First-principles data

orthorhombic ordered PtGe0.5Si0.5 (Pmc21, orthorhombic), (010) facet, 11.9 Å film by PBE -> density of states within about 0.2 eV of the Fermi level 0.418 states/eV per atom
rhombohedral Sn2SbCl (R-3m, rhombohedral) by HSE06 (remark: doubtful: the step to a band edge, which was taken from another method's bands, may not hold here) -> calculated band gap 0.00 eV
wurtzite AlAs (P63mc, hexagonal), (11-20) facet, 6.0 Å film by PBE0@PBE -> ionization potential 6.22 eV [expt.: AlAs (F-43m): ionisation energy = 6 eV]
hexagonal ScInS3 (P63/mmc, hexagonal), (10-10) facet, 14.4 Å film by PBE -> ionization potential 5.59 eV
orthorhombic tridymite (SiO2) (C2221, orthorhombic), (110) facet, 4.4 Å film by HSE06@PBE -> calculated smallest direct gap 7.369 eV [expt.: bulk SiO2 (P42/mnm): optical gap = 8.75 eV (single crystal, 290 K, optical absorption threshold)]
rhombohedral GaBNSb (R3m, rhombohedral) by rev-vdW-DF2 -> lattice constant a 3.495 Å, lattice constant c 17.47 Å
trigonal AlGa5P3Sb3 (P3m1, trigonal) by PBE -> lattice constant a 4.131 Å, lattice constant c 20.48 Å
monoclinic ordered Sn0.5Si0.125Ge0.375 (Pm, monoclinic), neutral vacant Sn site (VSn) (site 1 of 4), 32-atom cell, from the pure elements by PBE (remark: doubtful: it includes the strain energy of another functional's geometry) -> formation energy 1.79 eV
rhombohedral GeSb2Se2Te2 (R3m, rhombohedral), 2D slab, 1 layer by PBE+D2 (remark: doubtful) -> electron affinity 5.01 eV
rhombohedral YRbS2 (R-3m, rhombohedral), (11-20) facet, 4.1 Å film by HSE06@PBE -> ionization potential 5.88 eV
trigonal CuPtCo (P3m1, trigonal) by EAM (force field) -> shear modulus (Hill average) 50.05 GPa, Young's modulus (Hill average) 136.7 GPa, elastic constant C11 265.8 GPa, elastic constant C12 144.3 GPa, elastic constant C13 112.2 GPa, elastic constant C33 258.3 GPa
1T-CrTe2 by HSE06 -> largest spin moment on one atom 3.266 μB
CsTl3Sn2Cl12 (P-4m2) by r2SCAN+rVV10 -> electron effective mass 0.46 m_e
GeSi3O8 (P2/m), neutral Si vacancy (site 1 of 2), 48-atom cell by PBE (remark: doubtful: the moment doesn't fit the electron count, so bands are partly filled on this k-mesh) -> net spin moment of the cell 3.291 μB, largest spin moment on one atom 0.361 μB
wurtzite MgO (P63mc, hexagonal), Fe incorporated on the Mg sublattice (FeMg), 1 in 18 by PBEsol -> substitution energy 4.08 eV
trigonal GaIn3Se3S (P3m1, trigonal), Si incorporated on the Ga sublattice (SiGa), 1 in 4 by PBE+D3(BJ) -> lattice constant a 3.935 Å, lattice constant c 16.15 Å, mean distance from the doped site to its 4 nearest neighbours 2.452 Å, change in volume per atom 0.027 %
TaVC2 (P4/mmm), (110) surface, 8.6 Å film by PBEsol -> work function 3.92 eV
hcp Al, (10-10) facet, 14.8 Å film by PBE -> work function 4.24 eV [expt.: Al (Fm-3m): work function = 4.08 eV (approximate, electrode metal)]
cubic La2C3 (I-43d, cubic), neutral vacant La site (VLa), 40-atom cell, La-rich by r2SCAN -> formation energy 2.01 eV
Ga2AlAs3 (P3m1), (11-20) surface, 10.2 Å film by PBE+D3 -> ionization potential 5.05 eV
monoclinic In2Cu3ScO6 (C2/m, monoclinic), (010) facet, 14.8 Å film by PBE+U -> calculated smallest direct gap 0.771 eV
cubic PbCsCl3 by GW (G₀W₀@PBE) -> calculated band gap 3.39 eV
FeNi, slab cut parallel to the (101) plane, about 10 Å thick, with Pt for the outermost Fe by PBEsol -> mean distance to the nearest neighbour 2.463 Å, height between the outermost atoms 8.343 Å
triclinic Na5H7Se4O18 (P-1, triclinic), Te incorporated on the Se sublattice (TeSe) (site 1 of 2), 1 in 4 by PBE+D4 -> calculated widest gap near the Fermi level 2.564 eV, calculated gap between filled and empty levels 2.564 eV